Computed values

## Al4AsBi3 (space group P-4m2)
PBEsol results
remark: without LO-TO splitting
maximum zone-center phonon frequency (no LO-TO splitting): 321 1/cm

## RbO3Br (space group R3m), biaxially strained by +0.5% in the (0001) plane
PBEsol results
remark: without LO-TO splitting
maximum zone-center phonon frequency (no LO-TO splitting): 772 1/cm

## marcasite-type ruthenium diarsenide
PET-OMAD-S (machine-learned potential) results
remark: without LO-TO splitting
maximum zone-center phonon frequency (no LO-TO splitting): 298 1/cm

## B2 TiRu (space group Pm-3m)
PBE results
remark: without LO-TO splitting
maximum zone-center phonon frequency (no LO-TO splitting): 219 1/cm

## Zn2CdS3 (space group P3m1)
PBEsol results
remark: without LO-TO splitting
maximum zone-center phonon frequency (no LO-TO splitting): 339 1/cm

## PdHf2 (space group I4/mmm), biaxially strained by -0.5% in the (001) plane
SevenNet-0 (machine-learned potential) results
remark: without LO-TO splitting
maximum zone-center phonon frequency (no LO-TO splitting): 153 1/cm

## AlIn2P3 (space group I-4m2)
PET-OMAD-S (machine-learned potential) results
remark: without LO-TO splitting
maximum zone-center phonon frequency (no LO-TO splitting): 404 1/cm

## Ti2NiRh (space group P4/mmm)
PBEsol results
remark: without LO-TO splitting
maximum zone-center phonon frequency (no LO-TO splitting): 303 1/cm

## GaRhRuNb (space group P4mm)
PBEsol results
remark: without LO-TO splitting
maximum zone-center phonon frequency (no LO-TO splitting): 238 1/cm

## B2AsSb (space group P-4m2), biaxially strained by -1.5% in the (001) plane
PBEsol results
remark: without LO-TO splitting
maximum zone-center phonon frequency (no LO-TO splitting): 691 1/cm

## matlockite-type PbFBr
PET-OMAD-S (machine-learned potential) results
remark: without LO-TO splitting
maximum zone-center phonon frequency (no LO-TO splitting): 254 1/cm

## zinc-blende cadmium(II) telluride, ε_biax = +2% in the (001) plane, all other strains zero
Stillinger-Weber (force field) results
remark: without LO-TO splitting
maximum zone-center phonon frequency (no LO-TO splitting): 165 1/cm
expt.: unstrained CdTe (F-43m): highest zone-centre phonon 141 cm⁻¹ (Raman scattering)

## YVO4 (space group I41/amd)
PBEsol results
remark: without LO-TO splitting
maximum zone-center phonon frequency (no LO-TO splitting): 900 1/cm
expt.: highest zone-centre phonon 891.1 cm⁻¹ (Raman)

## epsilon-TiH2 (space group I4/mmm), at 12 GPa
PBEsol results
remark: without LO-TO splitting
maximum zone-center phonon frequency (no LO-TO splitting): 1470 1/cm

## rock-salt barium monosulfide (space group Fm-3m)
LDA results
remark: without LO-TO splitting
maximum zone-center phonon frequency (no LO-TO splitting): 157 1/cm
expt.: highest zone-centre phonon 150 cm⁻¹ (infrared reflection TO mode)

## AlGaBAs3 (space group P3m1), biaxially strained by +1% in the (11-20) plane
PBEsol results
remark: without LO-TO splitting
maximum zone-center phonon frequency (no LO-TO splitting): 615 1/cm

## Ga2Ti (space group I4/mmm)
PBEsol results
remark: without LO-TO splitting
maximum zone-center phonon frequency (no LO-TO splitting): 225 1/cm

## PtRh3 (space group P-6m2)
PBEsol results
remark: without LO-TO splitting
maximum zone-center phonon frequency (no LO-TO splitting): 244 1/cm

## NaPCO (space group R3m)
SevenNet-0 (machine-learned potential) results
remark: without LO-TO splitting
maximum zone-center phonon frequency (no LO-TO splitting): 1851 1/cm

## B1 lanthanum monophosphide, under an applied pressure of 2 GPa
PBE+rVV10L results
remark: without LO-TO splitting
maximum zone-center phonon frequency (no LO-TO splitting): 170 1/cm

## barium lithium fluoride (space group Pm-3m)
PET-MAD-S 1.6 (machine-learned potential) results
remark: without LO-TO splitting
maximum zone-center phonon frequency (no LO-TO splitting): 399 1/cm

## perovskite potassium zinc trifluoride (space group Pm-3m)
PBE results
remark: without LO-TO splitting
maximum zone-center phonon frequency (no LO-TO splitting): 386 1/cm
expt.: highest zone-centre phonon 440 cm⁻¹ (cubic perovskite, highest of three infrared-active f1u modes, infrared absorption)

## InBr (space group Cmcm)
PET-OMAD-S (machine-learned potential) results
remark: without LO-TO splitting
maximum zone-center phonon frequency (no LO-TO splitting): 97 1/cm

## CsCl-type AuSc
PET-OMAD-S (machine-learned potential) results
remark: without LO-TO splitting
maximum zone-center phonon frequency (no LO-TO splitting): 150 1/cm

## cadmium zirconate (space group R-3)
LDA results
remark: without LO-TO splitting
maximum zone-center phonon frequency (no LO-TO splitting): 647 1/cm

## HfSiS4 (space group I41/amd)
PBEsol results
remark: without LO-TO splitting
maximum zone-center phonon frequency (no LO-TO splitting): 580 1/cm

## alpha-Sn (space group Fd-3m), at 6 GPa
AM05 results
remark: without LO-TO splitting
maximum zone-center phonon frequency (no LO-TO splitting): 211 1/cm
expt.: Sn (alpha (diamond cubic), Fd-3m): highest zone-centre phonon 196.7 cm⁻¹ (film, 300 K, Raman mapping)

## pyrite FeS2 (space group Pa-3)
PET-OMAD-S (machine-learned potential) results
remark: without LO-TO splitting
maximum zone-center phonon frequency (no LO-TO splitting): 428 1/cm
expt.: highest zone-centre phonon 430 cm⁻¹ (pyrite, cubic, single crystal, 300 K, micro-Raman)

## Al2GaSb2As (space group I-4m2)
PET-OMAD-S (machine-learned potential) results
remark: without LO-TO splitting
maximum zone-center phonon frequency (no LO-TO splitting): 341 1/cm

## sodium indate (space group R-3m)
PET-OMAD-S (machine-learned potential) results
remark: without LO-TO splitting
maximum zone-center phonon frequency (no LO-TO splitting): 465 1/cm

## B3 beryllium selenide, under an applied pressure of 20 GPa
r2SCAN results
remark: without LO-TO splitting
maximum zone-center phonon frequency (no LO-TO splitting): 625 1/cm
expt.: BeSe (F-43m): highest zone-centre phonon 501 cm⁻¹ (film, Raman scattering)

## HfSiC2 (space group R3m)
MACE-MPA-0 (machine-learned potential) results
remark: without LO-TO splitting
maximum zone-center phonon frequency (no LO-TO splitting): 633 1/cm